crystal	space group	case	method	mean atomic volume [Å³/atom]	expt.
In2SnBi2	C2/m	-	DFT (PBEsol)	28.3	-
Ta3NbRh4In2	#38	-	r2SCAN meta-GGA	16.9	-
SrNiCuAl	#160	-	r²SCAN-L	20.3	-
Sc2ZrCu3	#123	-	DFT (PBEsol)	16.6	-
indium monotelluride (InTe)	#160	(0001) plane strained biaxially by -4.5%	rev-vdW-DF2	34.0	unstrained InTe (Fm-3m): volume = 29.22 Å³/atom (diffraction)
Ta2NbW5	#115	-	SevenNet-l3i5 (machine-learned potential)	16.8	-
lutetium(III) sulfide (Lu2S3)	#70	-	PET-OMat-S (machine-learned potential)	24.3	-
La2Ni	#140	-	r²SCAN+rVV10	26.4	-